Experiment gives In0.5Ga0.5N (alloy, wurtzite, P63mc) a band gap of 1.75 eV (film, 295 K, optical absorption). When ordered In0.5Ga0.5N (P3m1, #156) (-1.5% biaxial strain in the (11-20) plane) is calculated with optB88-vdW, the computed minimum direct energy gap is 0.167 eV.
We ran PBE on Na2HCl (R-3m, #166) (+1% biaxial strain in the (10-10) plane) and found that its computed minimum direct energy gap is 4.041 eV.
We ran PBEsol on Li2TaNbO6 (R3, #146) and found that its computed minimum direct energy gap is 4.124 eV.
We ran TPSS on Lu2Te3 (lutetium(III) telluride) (R-3c, #167) (remark: doubtful: the result may have an error that comes from the set-up or the analysis) and found that its computed minimum direct energy gap is 0.971 eV.
When Mg3Zn2CdS3Se3 (P31m, #157) (-2.4% uniaxial strain along [0001]) is calculated with HSE06@PBE, the computed minimum direct energy gap is 2.904 eV.
When Ba2ZrTiO6 (P4mm, #99) (at 6 GPa) is calculated with r2SCAN, the computed minimum direct energy gap is 3.002 eV.
When ordered W0.5Mo0.5O3 (Imma, #74) (+3% biaxial strain in the (001) plane) is calculated with HSE06@PBE, the computed minimum direct energy gap is 1.734 eV.
We ran HSE06@PBE on an ultrathin sheet of ordered In0.5Ga0.5S and found that its computed minimum direct energy gap is 2.700 eV.
When HfSiO4 (Cmmm) (on the lattice of TiSiO4) is calculated with PW91, the computed minimum direct energy gap is 1.806 eV.
When CdZn2S2Se (Imm2) is calculated with GLLB-SC, the computed minimum direct energy gap is 2.383 eV.
We ran HSE06@PBE on KMgSb (P4/nmm, #129) (-3% biaxial strain in the (001) plane) and found that its computed minimum direct energy gap is 1.840 eV.
When MgSn2ZnO4 (P4/nmm) is calculated with HSE06@PBE, the computed minimum direct energy gap is 2.288 eV.
Experimentally, CdS (F-43m) has a band gap of 2.5 eV (β, zincblende). We ran PBE+D3(BJ) on cubic cadmium sulfide (F-43m, #216) and found that its computed minimum direct energy gap is 1.047 eV.
When ordered Ge0.875Si0.125 (Pmm2, #25) (-1.5% biaxial strain in the (100) plane) is calculated with HSE06 (remark: doubtful: the step to a band edge, which was taken from another method's bands, may not hold here), the computed minimum direct energy gap is 0.948 eV.
Measurements on Bi2S3 (Pnma) find a smallest direct gap of 1.7 eV (electrodeposited film). We ran HSEsol on Bi2S3 (bismuth sulfide) (R-3m, #166) and found that its computed minimum direct energy gap is 1.014 eV.
In the lab, Mg0.5Zn0.5O (alloy, P63mc) shows a band gap of 4.5 eV (film). When ordered Mg0.5Zn0.5O (Pmc21, #26) (+3% uniaxial strain along [100]) is calculated with PBEsol, the computed minimum direct energy gap is 1.985 eV.